First-principles data

1. magnesium orthostannate in Cmmm: HSE06 calculated E_g^dir 5.18 eV
2. LiYbH3 (lithium ytterbium hydride) in Pnma: r2SCAN calculated E_g^dir 0.19 eV
3. BaEuF4 (barium europium fluoride) in P21/m: HSE06 calculated E_g^dir 3.43 eV
4. chalcopyrite BeGeN2: r²SCAN+rVV10 calculated E_g^dir 3.79 eV; vs expt.: BeGeN2 (Pmc21): band gap = 4.9 eV (powder, diffuse reflectance)